Calculated properties

Formula; Symmetry; Case; Method; Remark; Result; experiment
trigonal ordered W0.5Mo0.5SSe; #156; +1% biaxial strain in the (0001) plane; PBE+D3(BJ); -; "energy relative to the unstrained cell 2.924 meV/atom; mean in-plane stress, positive in tension 2.484 GPa"; -
orthorhombic RbKS3; #36; -; HSE06@PBE; -; calculated smallest direct gap 2.454 eV; -
trigonal ordered Mg0.25Cd0.75S0.5Te0.5; #156; on the lattice of MgZn3S2Te2; DFT (PBE); -; electron effective mass 0.12 m_e; -
tetragonal MoGeHf; #107; -; MACE-MPA-0 (machine-learned potential); -; formation energy -0.30 eV/atom; -
rhombohedral CdI2; #166; at 3 GPa; DFT-LDA; -; calculated band gap 1.50 eV; CdI2 (phase not stated) at ambient pressure: band gap 3.1 eV (bulk)
orthorhombic MnSiN2; #33; -0.5% biaxial strain in the (010) plane; LAK; -; magnetic moment 0.00 μB/atom; -
HfO2; Pca21; +0.8% uniaxial strain along [100]; DFT (PBEsol); -; lowest optical phonon at the zone centre (negative if imaginary) 119.4 cm⁻¹; -
orthorhombic ordered Ge0.25Si0.75O2; #65; +1.6% biaxial strain in the (001) plane, other dimensions held; DFT (PBEsol); -; "hole mass (harmonic mean over directions) 1.291 m_e; energy relative to the unstrained cell 7.054 meV/atom; mean in-plane stress, positive in tension 8.127 GPa"; -
ScBr2; Fm-3m; -; PET-OMat-S (machine-learned potential); -; volume 26.8 Å³/atom; -
rhombohedral ordered AlSe0.5S0.5; #160; -; optB88-vdW; -; formation energy -1.04 eV/atom; -
cubic TiGe; #225; -; DFT-LDA; -; "elastic constant C44 9.12 GPa; Poisson's ratio (Hill average) 0.374"; -
cubic NbC; #216; -; MS2; -; "density of states within about 0.2 eV of the Fermi level 0.447 states/eV per atom; mean Fermi velocity 5.785 10⁵ m/s"; -
wurtzite AlSb; #186; -; DFT-LDA; -; elastic Debye temperature 291.9 K; AlSb (zincblende, F-43m): Debye temperature 292 K (300 K)
rhombohedral AuInSeTe; #160; -; SevenNet-0 (machine-learned potential); -; bulk modulus 24 GPa; -
HfZrTi2Ge4Si4; C2; +2.4% uniaxial strain along [100]; DFT (PBE); -; calculated band gap 0.00 eV; -
Pb3HgS3Se; Pm; -; DFT (PBEsol); -; "density 6.765 g/cm³; mean distance to the nearest neighbour 2.720 Å; lattice constant a 6.038 Å; lattice constant b 4.569 Å; lattice constant c 8.874 Å; β of the conventional cell 90.44 °"; -
Mn2CoAu; P4/mmm; +5.4% shear strain between [110] and [001]; DFT (PBEsol); not the ground state; magnetic moment 2.20 μB/atom; -
hexagonal NbWTe4; #187; -1% biaxial strain in the (0001) plane; rev-vdW-DF2; -; "density of states within about 0.2 eV of the Fermi level 0.635 states/eV per atom; energy relative to the unstrained cell 2.453 meV/atom; mean in-plane stress, positive in tension -1.366 GPa"; -
rhombohedral ordered In0.5Ga0.5Bi; #160; on the lattice of InGaSb2; TPSS; -; density of states at the Fermi level 0.082 states/eV per atom; -
monoclinic ZrPtS4; #10; -3% biaxial strain in the (100) plane; PBE+D3(BJ); -; "lattice constant a 5.746 Å; lattice constant b 3.501 Å; lattice constant c 5.653 Å; density 6.064 g/cm³; mean distance to the nearest neighbour 2.441 Å; shortest distance from S to its first shell of neighbours 2.410 Å"; -
monoclinic InGaAlP3; #8; -0.8% biaxial strain in the (100) plane; r2SCAN meta-GGA; -; "longest distance from P to its first shell of neighbours 2.550 Å; strain normal to the (100) plane 0.489 %"; -
alpha-PbO; #129; -; DFT-LDA; -; electron effective mass 0.29 m_e; -
cubic Ni4TiSnO8; #216; -; MACE-MPA-0 (machine-learned potential); not the ground state; volume 11.0 Å³/atom; -
rutile FeF2; -; +2% uniaxial strain along [100]; DFT (PBE); -; "largest spin moment on one atom 3.604 μB; energy relative to the unstrained cell 0.608 meV/atom; uniaxial stress, positive in tension 0.917 GPa"; unstrained FeF2 (P42/mnm): ordered moment 4 μB (for Fe, 23 K)
PbBi2Te4; -; sheet; DFT (PBEsol); -; calculated smallest direct gap 1.237 eV; -
FeSbTe4; P2/m; -; DFT-LDA; -; density of states within about 0.2 eV of the Fermi level 0.620 states/eV per atom; -
orthorhombic Co2RuPtSi8; #25; -; r2SCAN meta-GGA; -; density of states within about 0.4 eV of the Fermi level 0.347 states/eV per atom; -
trigonal La2Y2Sc2O9; #156; -; HSEsol; -; calculated smallest direct gap 4.582 eV; -
orthorhombic Fe7Pt8Ni; #65; -; DFT (PBEsol); -; longest distance from Pt to its first shell of neighbours 2.695 Å; -
2H-WTe2; -; -4.5% biaxial strain in the (0001) plane, other dimensions held; PBE0; -; calculated band gap 1.63 eV; WTe2 (1T' monolayer, Pmn21): band gap 0.06 eV (monolayer, film, doped, ARPES)
rhombohedral AgCrS2; #160; -; r2SCAN meta-GGA; -; "shear modulus (Hill average) 32.85 GPa; Young's modulus (Hill average) 87.45 GPa; elastic constant C11 131.7 GPa; elastic constant C12 49.56 GPa; elastic constant C13 61.82 GPa; elastic constant C33 179.8 GPa"; -
rhombohedral ordered In0.5Ga0.5P0.5Sb0.5; #160; -; DFT-LDA; -; volume 26.5 Å³/atom; -